crystal	symmetry	system	measured	method	remark	result
Na2Li2SnO4	C2/m	-	-	r2SCAN meta-GGA	-	minimum first-shell distance around Sn 2.045 Å; d_max from Sn to its first coordination shell 2.139 Å
CsMgAgSe2	Cmme	cell parameters taken from CsMgAgS2	-	r²SCAN+D3(BJ)	-	average ε_∞ 4.970; n_∞ (orientational average) 2.229
Cd4SnS5	I4/mmm	P = 0.5 GPa	-	r2SCAN meta-GGA	-	volume 20.9 A^3/atom
Sr4MgTe5	I4/mmm	-	-	DFT (PBEsol)	-	elastic stiffness c13 12.98 GPa; elastic stiffness c33 86.59 GPa; elastic stiffness c44 15.42 GPa; Poisson's ratio from the Hill-averaged bulk and shear moduli 0.250; polycrystalline P-wave velocity 3.679 km/s; polycrystalline transverse sound velocity 2.124 km/s
TiW2Co	Imm2	-	-	DFT (PBEsol)	without LO-TO splitting	highest phonon wavenumber at q = 0 (without LO–TO splitting) 305 cm^-1
NiAs-type SnCu	-	-	-	BLYP	-	E_f 0.06 eV/atom
rock-salt CdS	-	uniaxial strain ∥ [111]: +1%	unstrained CdS (P63mc): electron mobility = 250 cm²/(V s) (295 K)	PBEsol on HSE06 bands with spin–orbit coupling	doubtful	electron mobility (directional average, 300 K) 191.9 cm2/V·s; μ_n (∥ stress, 300 K) 193.6 cm2/V·s; electron mobility μ_e at 300 K averaged over directions normal to the stress axis 191.1 cm2/V·s
ZnCd2O3	Cc	-	-	DFT (PBEsol)	-	volume 14.5 A^3/atom
CuNiO2	C2/m	-	-	OFR2	-	net spin moment 0.25 μB/atom
MgCuF4	P2_1/c	-	-	DFT (PBEsol)	doubtful: two programs disagree under PBEsol	calculated energy band gap 0.41 eV
Na3LuBr6	R3	-	-	DFT (PBEsol)	-	volume 29.9 A^3/atom
Sn2S3Se	Pm	-	-	r²SCAN0	-	calculated E_g (direct) 2.828 eV
KTaF6	Fm-3m	-	-	PET-MAD-S 1.6 (machine-learned potential)	-	elastic stiffness c11 48.42 GPa; elastic stiffness c12 0.69 GPa; elastic stiffness c44 -2.34 GPa
NbVInC	P-3m1	-	-	PET-OMAD-S (machine-learned potential)	-	volume 14.3 A^3/atom
Ru2IrAg	Pmmm	-	-	rev-vdW-DF2	-	volume 14.6 A^3/atom
Ta2Co	I4/mcm	-	-	DFT (PBEsol)	-	N(E) within ~0.2 eV of E_F 0.830 states/eV per atom; direction-averaged ω_p 3.735 eV; intraband plasma frequency ω_p (E ∥ ab) 3.772 eV; ω_p ∥ c 3.659 eV; direction-averaged ρλ 12.44 10⁻¹⁶ Ω m²; ρλ perpendicular to the c-axis 12.39 10⁻¹⁶ Ω m²
Na2ScSbTe4	P2/m	-	-	MS-B86bl	-	m_e* 0.19 mₑ
Rb2BiSbO4	C2	uniaxial strain ∥ [100]: -1.5%	-	DFT (PBEsol)	without LO-TO splitting	highest phonon wavenumber at q = 0 (without LO–TO splitting) 586 cm^-1
Cs2KOCl	P4/mmm	-	-	DFT (PBEsol)	-	volume 33.6 A^3/atom
2H-WSe2	P6_3/mmc	P = 1.5 GPa	WSe2 (P63/mmc) at ambient pressure: volume = 20.15 Å³/atom (diffraction)	r²SCAN+rVV10	-	volume 20.1 A^3/atom
Sc2GaN3	I4/mmm	-	-	DFT-LDA	-	calculated energy band gap 0.32 eV
3R-NbS2	R3m	+0.75% shear, axes [11-20] and [1-100]	-	GFN1-xTB (tight binding)	-	N(E) within ~0.2 eV of E_F 1.402 states/eV per atom; avg. Fermi velocity v_F 1.159 10⁵ m/s; E(ε) − E(0) 0.102 meV/atom; stress in shear 0.251 GPa
CsAlS2	C2/c	+2.4% axial strain along [010] at fixed cross-section	-	DFT (PBEsol)	-	E(ε) − E(0) 1.192 meV/atom; uniaxial stress (tension positive) 0.510 GPa
Zr4VCr3Ge4	C2/m	-	-	r²SCAN+rVV10	doubtful: the run may have ended in a false, metastable or unconverged electronic or spin state	spin polarization around the Fermi energy 20.03 %; maximum site-projected spin moment 3.331 μ_B